First-principles data

## RuPdGa2 (P4/mmm), (110) surface, 4.3 Å film
r²SCAN results
surface energy: 1.59 J/m2

## MgV2O4 (I4_1/amd), palladium atom occupying a vanadium lattice site, 1 out of 8
r²SCAN results
remark: doubtful: the reference from which the result counts may be unsound
change in volume per atom: 2.286 %

## Zr3AlC2 MAX phase (P63/mmc), Au substituting for Zr (6-fold site), 1 in 24
LDA results
density of states within about 0.4 eV of the Fermi level: 0.372 states/eV per atom

## ZrPo (P6_3/mmc)
r²SCAN results
lattice constant a: 3.834 Å
lattice constant c: 8.216 Å
density: 9.532 g/cm³
mean distance to the nearest neighbour: 3.020 Å
shortest distance between two atoms: 3.020 Å
experiment: a = 4.031, c = 6.907 Å (diffraction)

## ScPd2Cu(100) slab (I4/mmm), 8.0-Å-thick slab
PBEsol results
work function: 4.07 eV

## Ag2Cu3Al8 (Cmmm), Zn substituting for Ag, 1 in 4
SCAN+rVV10 results
remark: doubtful: it includes the strain energy of another functional's geometry
substitution energy: 0.43 eV

## Ni2CuAl3(110) slab (P4/mmm), 8.2-Å-thick slab
PBEsol results
surface energy: 1.61 J/m2

## Y6Rh5Ga(001) slab (Immm), 14.5-Å-thick slab
HSE06 results
remark: doubtful: it includes the strain energy of another functional's geometry
surface energy: 1.25 J/m2